Computed values

Nb₃Co₃SnGeSi₂ in Pm / r2SCAN / volume 15.5 Å³ per atom
LaTaP₂Cl₂ in R3̄m, under 2 GPa / PBEsol / volume 21.4 Å³ per atom
Zn5Se2Te3 in R3m / PBE / volume 27.1 Å³ per atom
ordered Ti₀.₈Zr₀.₂N in Immm / PBE / volume 10.1 Å³ per atom
Mo₃ReS₄Se₄ in P6̄m2 / PBE+D3(BJ) / volume 18.5 Å³ per atom
wurtzite zinc(II) selenide, from an initial WZ structure / SevenNet-0+D3(BJ) (machine-learned potential) / volume 22.8 Å³ per atom [experiment: volume 22.39 Å³/atom (diffraction)]
Ta₂NbV₃N₆ in P6̄, under biaxial strain of +2% in the (0001) plane / MACE-MPA-0 (machine-learned potential) / volume 10.7 Å³ per atom
sodium lanthanum titanate (NaLaTi₂O₆) in P4/mmm / PBE / volume 12.0 Å³ per atom
ScInO₃ in R3c, under biaxial strain of -0.75% in the (101̄0) plane / PET-OMAD-S+D3(BJ) (machine-learned potential) / volume 11.9 Å³ per atom
MoCr₃O₈ in P2/m / PBEsol / volume 9.8 Å³ per atom
Ba₂SrTi₃O₉ in Amm2, under biaxial strain of -1.2% in the (001) plane / rigid-ion Morse (force field) (remark: doubtful) / volume 12.4 Å³ per atom
ordered Sc₀.₅In₀.₅N in R3̄m / PBEsol / volume 11.8 Å³ per atom
copper gallium oxide (CuGaO₂) in P4mm / PBE+D3(BJ) / volume 12.3 Å³ per atom [experiment: CuGaO2 (R-3m): volume 11.32 Å³/atom (diffraction)]
SnGe3Se4 in Cc / rev-vdW-DF2 / volume 24.5 Å³ per atom
PZT 50/50 (Pb₂ZrTiO₆) in P4/mmm, under 9 GPa / PBE / volume 13.0 Å³ per atom
Pb₂HfTiO₆ in I4mm / PBEsol / volume 13.1 Å³ per atom
alpha-LiAlO2 in R-3m, +0.75% biaxial strain in the (0001) plane / PBEsol / volume 8.2 Å³ per atom [experiment: unstrained LiAlO2 (P41212): volume 10.52 Å³/atom (diffraction)]
H₂TaBiS₆ in R3 / PBE+D3(BJ) / volume 17.3 Å³ per atom
HfWN₂ in P6̄, under biaxial strain of +1.5% in the (0001) plane / PBE / volume 11.9 Å³ per atom
WPt in Pmma, under biaxial strain of -2% in the (100) plane / LDA / volume 14.4 Å³ per atom
TiTaNb₂N₄ in P4/mmm, under 4.5 GPa / PBEsol / volume 10.1 Å³ per atom
gallium(III) nitride (GaN) / r2SCAN / volume 11.7 Å³ per atom [experiment: volume 11.52 Å³/atom (diffraction)]
ZrMoPt₄Si₆ in Pm / PET-OMat-S (machine-learned potential) / volume 15.7 Å³ per atom
Sr₂Cu₅Cd₅ in P6̄m2 / SevenNet-l3i5 (machine-learned potential) / volume 21.2 Å³ per atom